DFT results

Al2Se4Te in #87 / PET-OMAD-S (machine-learned potential) / shear modulus (VRH average): 22.06 GPa / VRH-averaged elastic modulus E: 50.73 GPa / stiffness matrix element C11: 47.05 GPa / stiffness matrix element C12: -0.05 GPa / stiffness matrix element C13: 13.86 GPa / stiffness matrix element C33: 84.12 GPa
black orthorhombic cesium lead triiodide / DFT (PBEsol) / average volume per atom: 43.8 Å³/atom [measured: volume 44.51 Å³/atom (295 K, diffraction)]